MgZnSc₄N₄F₄ (space group F4̄3m)
functional: DFT-PBE
unit-cell parameter a: 9.063 angstrom
ρ: 3.583 g/cm3
avg. NN distance rNN: 2.058 angstrom

GeTiO₄ (space group F4̄3m)
functional: DFT (LDA)
calculated E_gap: 4.08 eV

TiGeSi2O8 (space group Immm), -2% biaxial strain in the (100) plane
functional: rigid-ion Morse (force field)
volume: 8.9 A^3/atom

ordered GaTe₀.₇₅S₀.₂₅ (space group P3m1), -1% biaxial strain in the (0001) plane
functional: PBE+D3
strain energy Es: 1.656 meV atom⁻¹
half-trace of the in-plane stress tensor (compression negative): -0.885 GPa

demicheleite-(Br) (BiSBr) (space group Pnma), +3% biaxial strain in the (100) plane
functional: PBE+D3(BJ)
volume: 27.7 A^3/atom
measured: unstrained BiSBr (Pnma): volume 26.00 Å³/atom (diffraction)

HfZr₂Ni₃ (space group Amm2), +3.6% uniaxial strain along [100], other dimensions held
functional: PET-OMat-S (machine-learned potential)
strain energy Es: 12.47 meV atom⁻¹
uniaxial stress (tension positive): 6.495 GPa

ordered Cd₀.₂₅Zn₀.₇₅O (space group Cm), -1% biaxial strain in the (100) plane
functional: PBE+D3
hole effective mass mh* harmonically averaged over directions: 0.255 mₑ

CsCl-type YZn, +1% biaxial strain in the (111) plane
functional: DFT-PBE
near-Fermi-level density of states (DOS, window half-width ≈ 0.2 eV): 1.139 states/eV per atom
mean carrier speed at the Fermi energy: 3.028 10⁵ m/s
strain energy Es: 1.787 meV atom⁻¹
half-trace of the in-plane stress tensor (compression negative): 1.268 GPa

Sn2GeSiO8 (space group C2)
functional: DFT-PBEsol
electron effective mass m*: 0.46 mₑ

ZrTi3NbN5 (space group I4mm), -1.5% biaxial strain in the (001) plane
functional: PW91
calculated E_gap: 0.00 eV

perovskite SrFeO₃
functional: DFT-PBE
volume: 11.4 A^3/atom

L12 Ni3Fe (space group Pm-3m), -1.2% biaxial strain in the (001) plane
functional: DFT-PBEsol
near-Fermi-level density of states (DOS, window half-width ≈ 0.2 eV): 0.749 states/eV per atom
mean carrier speed at the Fermi energy: 3.180 10⁵ m/s
spin polarisation near the Fermi level: -59.79 %
highest spin moment of any atom: 2.820 μ_B
strain energy Es: 3.158 meV atom⁻¹
half-trace of the in-plane stress tensor (compression negative): -3.883 GPa
measured: unstrained Ni3Fe (Pm-3m): ordered moment 2.97 μB (for Fe, neutron diffraction)

Ga5AsSb4 (space group Imm2), +1.5% uniaxial strain along [100]
functional: PBE+D3
remark: doubtful: the gap is so narrow that the bands may be crossed or inverted
calculated E_gap: 0.03 eV
measured: unstrained GaAs0.2Sb0.8 (alloy, F-43m): band gap 0.68 eV (polycrystal, 300 K, optical)

TaTiCo₆Al₄ (space group Pmm2), -0.5% biaxial strain in the (001) plane
functional: DFT-PBE
near-Fermi-level density of states (DOS, window half-width ≈ 0.4 eV): 0.525 states/eV per atom
spin polarisation near the Fermi level: 29.62 %
highest spin moment of any atom: 0.611 μ_B
strain energy Es: 0.544 meV atom⁻¹
half-trace of the in-plane stress tensor (compression negative): -1.390 GPa

Mn₃SiC (space group I4/mcm)
functional: DFT-PBE
magnetization M: 0.17 μB per atom

Bi₃SbTe₆ (space group R3m), +0.5% biaxial strain in the (001) plane
functional: GFN1-xTB (tight binding)
strain energy Es: 0.262 meV atom⁻¹
half-trace of the in-plane stress tensor (compression negative): 0.276 GPa

InGa₂N₃ (space group P6₃mc), +1% uniaxial strain along [11-20]
functional: DFT-r2SCAN
mean transverse normal strain: -0.264 %

GaP
functional: GW (G0W0 from PBEsol)
calculated E_gap: 2.11 eV
measured: band gap 2.27 eV (zincblende, 300 K, indirect)

LuTaS₄ (space group P4̄m2)
functional: DFT-PBEsol
ρ: 6.759 g/cm3
avg. NN distance rNN: 2.514 angstrom
unit-cell parameter a: 4.305 angstrom
lattice constant c: 6.417 angstrom
avg. 1NN shell distance (S site): 2.817 angstrom

In₂GaP₃ (space group Cmc2₁)
functional: PET-OMat-S+D3(BJ) (machine-learned potential)
ΔHf: -0.25 eV atom⁻¹

HfTiMo₂CN₃ (space group P3m1)
functional: DFT-PBE
unit-cell parameter a: 2.947 angstrom
lattice constant c: 11.35 angstrom
ρ: 9.187 g/cm3
avg. NN distance rNN: 2.189 angstrom
shortest Ti–X distance (X in the first shell): 2.163 angstrom
distance from Ti to its farthest first-shell neighbor: 2.175 angstrom

HgZnSeTe (space group R3m), on the lattice of CdZnSeTe
functional: DFT-HSE06
calculated Eg^dir: 0.667 eV

Cu₄OS (space group P4̄3m), -1% uniaxial strain along [111]
functional: PBE+D3(BJ)
strain energy Es: -0.007 meV atom⁻¹
uniaxial stress (tension positive): 0.032 GPa

SnGeSi₂O₈ (space group P3)
functional: DFT-PBE
remark: doubtful
hole effective mass mh* harmonically averaged over directions: 2.764 mₑ

Ni₄MnCu₃ (space group I4/mmm)
functional: DFT-PBEsol
remark: doubtful: it includes the strain energy of another functional's geometry
ΔHf: 0.03 eV atom⁻¹

TiO₂ (anatase), -2.25% uniaxial strain along [001]
functional: DFT-PBE
volume: 11.6 A^3/atom
measured: unstrained TiO2 (I41/amd): volume 11.36 Å³/atom (diffraction)

KBiHf2O6 (space group Amm2), -1.5% biaxial strain in the (100) plane
functional: DFT-PBEsol
distance from Hf to its farthest first-shell neighbor: 2.141 angstrom
strain perpendicular to the (100) plane: 0.918 %

TaNbO5 (space group Pm), -1% biaxial strain in the (001) plane
functional: PET-MAD-S 1.6 (machine-learned potential)
strain energy Es: 3.442 meV atom⁻¹
half-trace of the in-plane stress tensor (compression negative): -3.829 GPa

AgBP₂S₆, sheet
functional: PBEsol+D3
remark: doubtful: it relaxed to a cell whose proportions differ from the given one's by over 8%
EA: 4.24 eV

WC₃O₈ (space group C2)
functional: DFT-PBEsol
unit-cell parameter a: 5.543 angstrom
length of lattice vector b: 6.024 angstrom
lattice constant c: 6.669 angstrom
ρ: 5.189 g/cm3
avg. NN distance rNN: 1.436 angstrom
lattice parameter β (conventional cell): 90.89 degrees

LaScAl₂O₆ (space group R32)
functional: SevenNet-0 (machine-learned potential)
lowest ω_opt(Γ) (< 0 if imaginary): -207.7 cm^-1

VFeBr₆, sheet, -0.8% biaxial strain in its plane
functional: SevenNet-l3i5 (machine-learned potential)
remark: not the ground state
strain energy Es: 0.538 meV atom⁻¹
avg. in-plane σ2D (tension > 0): -0.238 N/m